Computed values

YZnRhGe2 (space group I-4m2), (100) surface, 8.0 Å film by rMS-RPBEl -> density of electronic states g(E) within roughly 0.2 eV on either side of the Fermi level 0.452 states/eV per atom
orthorhombic TiNbMo4(100) (space group Cmmm), d_slab = 8.9 Å by PBEsol -> γ_surf 2.9 J m-2
orthorhombic TiS3 (space group Cmcm) by HSE06+D3 -> V/N 19 Å^3/atom; vs measured: TiS3 (P21/m): volume = 18.12 Å³/atom (293 K, diffraction)
SrCaSi4 (space group I-4m2) by MACE-MPA-0 (machine-learned potential) -> E_f -0.4 eV/atom
monoclinic HgZn3S4 (space group Pm), Te substituting for S (Te_S) (site 5 of 8), 1 out of 16 by HSEsol -> calculated largest gap near EF 1.702 eV, calculated ε(lowest unoccupied) − ε(highest occupied) 1.702 eV
trigonal TaSn3S2Se6 (space group P3m1), neutral antisite S on the Se sublattice (S_Se) (site 5 of 6), 36-atom host supercell, chemical potentials taken from the elemental phases by PET-MAD-S 1.6 (machine-learned potential) (remark: doubtful: it includes the strain energy of another functional's geometry) -> defect formation enthalpy ΔHf -0.2 eV
trigonal InSnCrF6 (space group P3), 2D sheet, 1L by rev-vdW-DF2 -> highest spin moment of any atom 2.804 μ_B
hexagonal BaLaAu4(11-20) (space group P6/mmm), d_slab = 9.5 Å by PBEsol -> calculated band-gap energy 0.0 eV
trigonal ZrW2Mo3N6 (space group P312) by PBEsol -> unit-cell edge length a 4.969 Å, lattice parameter c 5.719 Å, mass per unit volume 11.28 g/cm3, average nearest-neighbor distance 2.164 Å, mean Mo–neighbor distance (6 nearest neighbors) 2.192 Å
hexagonal Zr3CuAl3Ge2 (space group P-62m), neutral Al vacancy (V_Al), 27 atoms per supercell by r2SCAN+SOC -> density of electronic states g(E) within roughly 0.4 eV on either side of the Fermi level 0.474 states/eV per atom
trigonal YH6Cu3O6Cl3 (space group P-3m1), S substituting for Cl (S_Cl) (14-fold site), 1 out of 6 by PBEsol (remark: not the ground state) -> calculated largest gap near EF 2.117 eV, calculated ε(lowest unoccupied) − ε(highest occupied) 0.000 eV
SrRuFeO6 (space group P312), (11-20) surface, 10.1 Å film by HSE06 -> EA 5.2 eV
tetragonal Cu4Si (space group I4/m) by HSEsol -> density of electronic states g(E) within roughly 0.4 eV on either side of the Fermi level 0.186 states/eV per atom
CaBiSbO4 (space group Cm) by DSH -> calculated band-gap energy 3.6 eV
trigonal TaTi2O6 (space group P-31m) by SevenNet-0 (machine-learned potential) -> E_f -3.0 eV/atom
monoclinic Ta2Se3(010) (space group P21/m), d_slab = 5.0 Å by HSE06 -> calculated band-gap energy 1.0 eV
hexagonal La2RuIr3 (space group P63/mmc) by r2SCAN -> E_f -0.6 eV/atom
monoclinic ScIn2GaN4(010) (space group C2/m), d_slab = 8.0 Å by LDA (VWN) -> calculated band-gap energy 0.0 eV
monoclinic Ca2Pd2Bi(010) (space group C2/c), d_slab = 8.5 Å by r2SCAN -> work function φ 3.5 eV
Pd6MgIn (space group Cmmm) by vdW-DF3-opt2 -> density of electronic states g(E) within roughly 0.4 eV on either side of the Fermi level 0.752 states/eV per atom
RhSb, (001) surface slab, ~10 Å thick by LDA (remark: doubtful) -> density of electronic states g(E) within roughly 0.2 eV on either side of the Fermi level 0.439 states/eV per atom
orthorhombic W2VReTe8 (space group Imm2) by HSE06 -> calculated band-gap energy 0.9 eV
Co3Ni3Si4 (space group Pmm2), neutral Ni vacancy (next to 2 Co, 3 Ni and 6 Si), 30-atom cell by PBEsol -> density of electronic states g(E) within roughly 0.4 eV on either side of the Fermi level 0.740 states/eV per atom, spin polarisation in the vicinity of the Fermi level -17.22 %, total spin magnetic moment of the cell 3.656 μ_B, highest spin moment of any atom 0.722 μ_B
MgGeP2 (space group Fdd2) by PBEsol -> lowest photon energy hν with α ≥ 10 μm⁻¹ 2.145 eV, reflectivity at 589 nm 40.20 %, refractive index at 589 nm 4.437, k at 589 nm 0.338, refractive index at 193 nm 1.505, k at 193 nm 2.563
cubic HfZrNi4 (space group F-43m), neutral Hf vacancy (V_Hf), 24-atom host supercell, chemical potentials taken from the elemental phases by PBEsol -> defect formation enthalpy ΔHf 1.0 eV
monoclinic Ru5Rh(001) (space group C2/m), d_slab = 8.5 Å by HSE06 -> work function φ 5.0 eV
orthorhombic BaAg2SiSe2Te2(110) (space group Fmm2), d_slab = 14.5 Å by HISS -> calculated smallest direct gap 2.181 eV
delta-MoN (space group P63mc), Pd substituting for Mo (Pd_Mo) (site 1 of 2), 1 out of 16 by vdW-DF3-opt2 (remark: doubtful: it includes the strain energy of another functional's geometry) -> substitution energy E_sub 3.3 eV
hexagonal PdAg3 (space group P63/mmc), Pt substituting for Ag (Pt_Ag), 1 out of 18 by AM05 (remark: doubtful: it includes the strain energy of another functional's geometry) -> substitution energy E_sub 0.3 eV
monoclinic HfNbCoSi2(010) (space group C2/m), d_slab = 7.6 Å by r2SCAN -> average nearest-neighbor distance 2.385 Å, film thickness (nucleus to nucleus) 6.186 Å, shortest interatomic distance 2.150 Å
trigonal Mn3Rh2Pt(10-10) (space group P-3m1), d_slab = 11.1 Å by PET-OMat-S (machine-learned potential) -> γ_surf 2.0 J m-2
hexagonal La3CoGa3Ge2(10-10) (space group P-62m), d_slab = 18.6 Å by r2SCAN -> work function φ 2.6 eV